1. GaInNa2S4 [No. 82]: r2SCAN calculated density 3.024 g cm⁻³, average nearest-neighbour interatomic distance 2.429 angstrom, a-axis length 6.400 angstrom, c-axis lattice parameter 9.618 angstrom, average distance from the S site to its 4 nearest neighbors 2.576 angstrom
2. FeBaO3 [No. 221], under biaxial strain of -2.25% in the (001) plane: BEEF-vdW mean atomic volume 12 Å³/atom; vs measured: unstrained FeBaO3 (R3m): volume 13.08 Å³/atom (293 K, diffraction)
3. SnGaAg2Sr [No. 107]: r2SCAN ρλ along the c-axis 11.29 10⁻¹⁶ Ω m²
4. MgB2GeN4 [No. 121], +1.2% uniaxial deformation along [100]: PBEsol computed smallest valence-to-conduction band gap at the same k-point 3.047 eV
5. AuSeCl [No. 2]: LDA mean atomic volume 24 Å³/atom
6. CuCo2Al3 [P4/mmm], on the lattice of AgCo2Al3: PET-OMat-S (machine-learned potential) (remark: without LO-TO splitting) maximum zone-center phonon frequency (no LO-TO splitting) 313 cm-1
7. Sc3NiCu2 [P4/mmm]: r2SCAN mean atomic volume 16 Å³/atom
8. PtPdV4 [No. 10]: PET-OMat-S (machine-learned potential) maximum zone-centre vibrational frequency of the computational cell 309.1 cm-1
9. Zn4SSe2Te [No. 82]: PBEsol bulk modulus 64 GPa
10. 3R-InSe, under biaxial strain of -3% in the (0001) plane: HSE06+D3(BJ) computed band gap 1.8 eV; vs measured: unstrained InSe (R3m): band gap 1.22 eV (modulated reflectance at room temperature)
11. GaAsS4 [I-4]: LDA (remark: doubtful: it relaxed to a cell whose proportions differ from the given one's by over 8%) computed smallest valence-to-conduction band gap at the same k-point 1.752 eV
12. Ni2CoMnTe8 [No. 12]: r2SCAN+rVV10 (remark: not the ground state) net magnetic moment μ 0.3 Bohr magnetons per atom
13. Ge3C [No. 44]: LDA lowest zone-centre optic mode frequency (negative when imaginary) 24.44 cm-1
14. GaAgRhMg [No. 216]: HSE12s C44 61.01 GPa, VRH Poisson's ratio 0.387
15. CuPt-ordered AlInP2 [No. 160], under biaxial strain of -3% in the (0001) plane, other dimensions fixed: GFN1-xTB (tight binding) (remark: without LO-TO splitting) maximum zone-center phonon frequency (no LO-TO splitting) 412 cm-1
16. NiCaOS [No. 36]: r2SCAN calculated density 3.893 g cm⁻³, average nearest-neighbour interatomic distance 2.050 angstrom, a-axis length 3.695 angstrom, length of lattice vector b 6.419 angstrom, c-axis lattice parameter 10.56 angstrom, average distance from the Ni site to the atoms in its nearest-neighbour shell 1.883 angstrom